MnPtSb in P4/nmm; PET-OMat-S (machine-learned potential); volume per atom: 21 Å^3/atom; vs expt.: MnPtSb (F-43m): volume = 19.86 Å³/atom (diffraction)